LuO7Si2Y (space group C2, no. 5), +1.6% biaxial strain in the (001) plane by PET-OMAD-S (machine-learned potential) => strain energy per atom 3.661 meV per atom, average in-plane stress (σxx + σyy)/2 (tensile > 0) 2.861 GPa
HfZrS4 (space group P2/m), -2% biaxial strain in the (100) plane by PBE+D3(BJ) => lowest ω_opt(Γ) (< 0 if imaginary) 67.42 cm-1
Al2O6SrTi (space group P4/mmm, no. 123), on the lattice of SrAl2ZrO6 by r²SCAN => mean NN distance 1.972 Å, ⟨d⟩ from the Ti site to its 12 NNs 2.489 Å
Ga2InLi3S6, 2D sheet by r2SCAN+rVV10 => electron affinity (EA) 4.36 eV
TiP (space group Fm-3m), started as C2/m by DFT-LDA => density of states within about 0.4 eV of the Fermi energy 0.600 states/eV per atom
trigonal barium silicide (space group P-3m1, no. 164) by GGA-PBE => volume 25.5 Å3/atom [experiment: volume 25.20 Å³/atom (diffraction)]
AuInSb2 (space group P3m1, no. 156), on the lattice of InGaSb2 by HSE03 => calculated band gap 0.00 eV
SnS2 (tin(IV) sulfide), 2D sheet, +4% uniaxial strain along a shortest lattice vector, other dimensions held by PBEsol0 => calculated band gap 2.89 eV
CrKO4Sb (space group R-3, no. 148) by PBE+U => lattice constant a 5.395 Å, lattice constant c 28.39 Å
As2CaCoNi (space group I-4m2, no. 119) by GGA-PBE => net magnetization 0.20 μB per atom
Ni2Pt (space group I4/mmm, no. 139) by GGA-PBE => density of states within about 0.4 eV of the Fermi energy 1.429 states/eV per atom, electron spin polarization in an energy window around EF -48.68 %, largest local magnetic moment (spin contribution) 0.683 μ_B
Ir2TaTi (space group P4/mmm, no. 123) by GGA-PBEsol => calculated band gap 0.00 eV
Sb2WO6 (space group Aea2) by HSE06@PBE => calculated band gap 2.30 eV [experiment: Sb2WO6 (P-1): band gap 2.38 eV (nanostructure, UV-vis absorption edge of a suspension)]
Ge2N4Sn (space group R3m, no. 160), +2.4% biaxial strain in the (0001) plane by PET-MAD-S 1.6 (machine-learned potential) => strain energy per atom 18.47 meV per atom, average in-plane stress (σxx + σyy)/2 (tensile > 0) 10.73 GPa
rock-salt hafnium monocarbide by DFT-LDA => density 13.18 g/cm³, mean NN distance 2.289 Å, lattice constant a 4.579 Å, ⟨d⟩ from the Hf site to its 6 NNs 2.289 Å [experiment: density 12.76 g/cm³ (cubic, theoretical (fully dense)), a = 4.638 Å]
AgGa2S4 (space group I4/mmm, no. 139) by GGA-PBE => ΔHf 0.10 eV per atom
BaHfO6SrTi (space group Pmmm, no. 47), +1.5% uniaxial strain along [001], other dimensions held by MACE-MPA-0 (machine-learned potential) => strain energy per atom 2.799 meV per atom, uniaxial stress (tension positive) 4.332 GPa
Ge2BiGaS5 (space group P3m1), at 1.5 GPa by rev-vdW-DF2 => change in cell volume -3.130 %
Na2OSb2Ti2 (space group I4/mmm, no. 139), +3.6% biaxial strain in the (110) plane by r²SCAN => net magnetization 0.12 μB per atom
NaInO2 (sodium indate) (space group P4mm, no. 99) by GGA-PBEsol => ΔHf -1.25 eV per atom
HfWTi2O8 (space group Cm), +3% uniaxial strain along [010] by MACE-MPA-0 (machine-learned potential) => strain energy per atom 6.336 meV per atom, uniaxial stress (tension positive) 4.942 GPa
AlNi2PTi2 (space group R3m, no. 160), on the lattice of Ti2Pt2AlP by GW (G₀W₀@PBE) => calculated band gap 0.66 eV
Sn (elemental tin) (space group Ia-3, no. 206) by r²SCAN => density 6.130 g/cm³, mean NN distance 2.835 Å, lattice constant a 8.013 Å, ⟨d⟩ from the Sn site to its 4 NNs 2.869 Å [experiment: Sn (white, tetragonal, I41/amd): density 7.31 g/cm³ (298 K)]
Bi4S3Te3 (space group R3m) by MACE-MPA-0+D3(BJ) (machine-learned potential) => volume 29.6 Å3/atom
BiGeSb3SnTe8 (space group Pm, no. 6) by HSE => calculated band gap 0.00 eV
Ga9Pt2Y3 (space group Immm, no. 71), +1% biaxial strain in the (100) plane, other dimensions held by GGA-PBEsol => calculated band gap 0.00 eV
Al2As3Ga (space group P3m1, no. 156), on the lattice of GaAl2P3 by PET-MAD-S 1.6 (machine-learned potential) => modulus of rigidity (Hill average) 41.13 GPa, isotropic Young's modulus in the Voigt–Reuss–Hill (VRH) scheme 109.8 GPa, single-crystal elastic constant C11 176.6 GPa, single-crystal elastic constant C12 82.89 GPa, single-crystal elastic constant C13 72.38 GPa, single-crystal elastic constant C33 187.1 GPa
AsCd2PTe6 (space group Cm, no. 8), -0.75% uniaxial strain along [010] by PBE+D3(BJ) => volume 30.4 Å3/atom
HfTaN2 (space group P-6m2), on the lattice of HfWN2 by GGA-PBE => calculated band gap 0.00 eV
SnSe (tin(II) selenide), 2D sheet, -0.75% biaxial strain in its plane by HSE06@PBE => calculated band gap 1.13 eV
TiO2-II (space group Pbcn), +1% uniaxial strain along [001] by Buckingham (force field) (remark: without LO-TO splitting) => highest optical phonon frequency at Γ 842 cm-1 [experiment: unstrained TiO2 (rutile, P42/mnm): highest zone-centre phonon 826 cm⁻¹ (B2g, highest Raman-active mode)]
ScGaO3 (space group R3c), -2% biaxial strain in the (0001) plane by GGA-PBEsol => calculated band gap 3.87 eV